DFT results

Mn$_{3}$SnN (space group R$\bar{3}$m), (0001) biaxial strain, ε = +0.8% | DFT (PBE) | cell volume per atom: 12.8 Å³ per atom
Ca$_{2}$PbF$_{6}$ (space group P$\bar{3}$m1) | SevenNet-0 (machine-learned potential) | cell volume per atom: 15.2 Å³ per atom
Li$_{2}$TaNbO$_{6}$ (space group C2), (001) biaxial strain, ε = -4.5% | MACE-MPA-0 (machine-learned potential) | cell volume per atom: 11.5 Å³ per atom
ordered Ta$_{0.25}$Nb$_{0.75}$P (space group Pmm2), (010) biaxial strain, ε = +2.4% | MACE-MPA-0 (machine-learned potential) | cell volume per atom: 16.0 Å³ per atom
rock-salt silver monobromide, (111) biaxial strain, ε = -1% | r2SCAN meta-GGA | cell volume per atom: 24.0 Å³ per atom [experiment: unstrained AgBr (Fm-3m): volume 24.07 Å³/atom (diffraction)]
hexagonal NiSe (space group P63/mmc) | r2SCAN meta-GGA | cell volume per atom: 15.2 Å³ per atom [experiment: volume 15.55 Å³/atom (diffraction)]
SnPbGeSi (space group Pmm2), (001) biaxial strain, ε = +3% | PET-OMAD-S (machine-learned potential) | cell volume per atom: 29.8 Å³ per atom
ordered InAs$_{0.25}$Sb$_{0.75}$ (space group Amm2) | PET-MAD-S 1.6 (machine-learned potential) | cell volume per atom: 33.3 Å³ per atom
FeCoSi$_{4}$ (space group R$\bar{3}$m), under uniaxial strain of +1.2% in the [1$\bar{1}$00] direction | DFT (PBEsol) | cell volume per atom: 12.7 Å³ per atom
tetragonal tungsten silicide (space group I4/mmm) | DFT (PBE) | cell volume per atom: 13.6 Å³ per atom [experiment: volume 13.48 Å³/atom (diffraction)]
RePd$_{9}$ (space group P$\bar{6}$m2) | DFT-LDA | cell volume per atom: 14.2 Å³ per atom
Sr2ZrTiO6 (space group Pmm2), at 6 GPa | PET-MAD-S 1.6 (machine-learned potential) | cell volume per atom: 12.8 Å³ per atom
rock-salt potassium bromide | DFT-LDA | cell volume per atom: 32.1 Å³ per atom [experiment: volume 35.69 Å³/atom (diffraction)]
HfTiN (space group Cmmm), under uniaxial strain of -2% in the [010] direction | PET-OMAD-S (machine-learned potential) | cell volume per atom: 13.4 Å³ per atom
W2MoSi6 (space group C222), +2.4% biaxial strain in the (100) plane | DFT (PBE) | cell volume per atom: 14.1 Å³ per atom
trinickel tellurate (Ni$_{3}$TeO$_{6}$) (space group R3), (0001) biaxial strain, ε = -1% | DFT (PBEsol) | cell volume per atom: 10.1 Å³ per atom [experiment: unstrained Ni3TeO6 (R3): volume 10.37 Å³/atom (292 K, diffraction)]